DFT results

BiO8V2Y (space group I-4m2), +3% biaxial strain in the (110) plane, other dimensions held
functional: mBJ
calculated Eg^dir: 3.637 eV
expt.: unstrained Bi0.5Y0.5VO4 (alloy, I41/amd): band gap 2.7 eV (diffuse reflectance onset)

zinc-blende cadmium sulfide
functional: DFT-PBE
volume: 26.2 Å³ per atom
expt.: volume 24.81 Å³/atom (diffraction)

α-silicon nitride (space group P31c)
functional: DFT-PBEsol
cell parameter a: 7.774 angstrom
lattice parameter c: 5.635 angstrom
ρ_calc: 3.160 g/cc
avg. NN distance rNN: 1.732 angstrom
minimum first-shell distance around N: 1.726 angstrom
d_max from N to its first coordination shell: 1.753 angstrom
expt.: a = 7.748, c = 5.618 Å (α, 298 K), density 3.2 g/cm³ (α, ceramic, hot pressed)

O6RuSnSr2 (space group C2/m), +3% shear strain between [010] and [001]
functional: DFT-PBEsol
avg. NN distance rNN: 2.094 angstrom
minimum first-shell distance around Sn: 2.046 angstrom
d_max from Sn to its first coordination shell: 2.086 angstrom

B2 nickel monoaluminide, +2% uniaxial strain along [111]
functional: PET-OMAD-S (machine-learned potential)
volume: 11.9 Å³ per atom
expt.: unstrained NiAl (Pm-3m): volume 11.96 Å³/atom (diffraction)

MgSnCS (space group R3m)
functional: DFT-PBEsol
E_form: 0.36 eV per atom

HgNa4P2 (space group R-3m)
functional: PBE0
calculated bandgap: 2.30 eV

S2Se6TaW3 (space group Pm)
functional: DFT (LDA)
electronic density of states near the Fermi level (within about 0.4 eV): 0.246 states/eV per atom

O9Ti4Y2 (space group R3)
functional: DFT-PBE
electronic density of states near the Fermi level (within about 0.4 eV): 0.467 states/eV per atom

MoW4 (space group C2/m), +1.6% biaxial strain in the (100) plane
functional: DFT-PBEsol
volume: 16.0 Å³ per atom

anatase hafnium oxide
functional: SCAN
volume: 13.7 Å³ per atom
expt.: HfO2 (P21/c): volume 11.53 Å³/atom (diffraction)

AlB3N2Sb2 (space group Pmm2)
functional: rVV10
volume: 17.7 Å³ per atom

In3La (space group Pm-3m)
functional: DFT-r2SCAN
remark: without LO-TO splitting
highest-frequency Γ mode without LO–TO splitting: 142 cm^-1

Ba3O9Ti2Zr (space group P4/mmm), +1% biaxial strain in the (001) plane
functional: PET-MAD-S 1.6 (machine-learned potential)
strain energy: 2.743 meV atom⁻¹
average in-plane stress (tensile positive): 3.195 GPa

ScGaO3 (space group R32), -2.4% biaxial strain in the (0001) plane
functional: DFT-r2SCAN
volume: 10.4 Å³ per atom

MoTaTiW (space group Cmm2), -1.6% biaxial strain in the (010) plane
functional: DFT-PBE
electronic density of states near the Fermi level (within about 0.2 eV): 1.080 states/eV per atom
strain energy: 6.880 meV atom⁻¹
average in-plane stress (tensile positive): -4.649 GPa

CsSb2Se4 (space group P-1), +2% biaxial strain in the (001) plane
functional: DFT-r2SCAN
harmonic mean of the directional hole effective masses: 0.632 mₑ

AgCo (space group P-6m2), -3.6% uniaxial strain along [1-100], other dimensions held
functional: SevenNet-0 (machine-learned potential)
strain energy: 14.90 meV atom⁻¹
uniaxial stress (tension positive): -9.701 GPa

AgAu2Co (space group C2/m), +0.8% uniaxial strain along [100]
functional: DFT-PBEsol
net magnetic moment μ: 0.43 μ_B/atom

Cs2NiP2 (space group Cmcm)
functional: DFT-PBE
net magnetic moment μ: 0.00 μ_B/atom

β-cristobalite-type GeO2 (space group I-42d)
functional: B3LYP
calculated Eg^dir: 5.856 eV
expt.: GeO2 (rutile, P42/mnm): band gap 4.68 eV (10 K, optical absorption)

BaHgF2Cl2 (space group R-3m)
functional: DFT-PBE
volume: 27.5 Å³ per atom

Pt2InAs (space group Pmn21)
functional: DFT (LDA)
calculated bandgap: 0.00 eV

rock-salt cesium fluoride (space group Fm-3m)
functional: DFT (LDA)
Voigt–Reuss–Hill shear modulus: 12.10 GPa
polycrystalline Young's modulus (Hill): 32.45 GPa
single-crystal elastic constant C11: 68.47 GPa
single-crystal elastic constant C12: 16.91 GPa
single-crystal elastic constant C44: 6.89 GPa
expt.: shear modulus 9.61 GPa (NaCl structure, polycrystal, 298 K, Voigt-Reuss-Hill average of single-crystal constants, from single-crystal elastic constants), Young's modulus 25.41 GPa (NaCl structure, polycrystal, 298 K, Voigt-Reuss-Hill average of single-crystal constants, from single-crystal elastic constants), C11 44.06 GPa (NaCl structure), C12 12.45 GPa (300 K), C44 7.03 GPa (NaCl structure)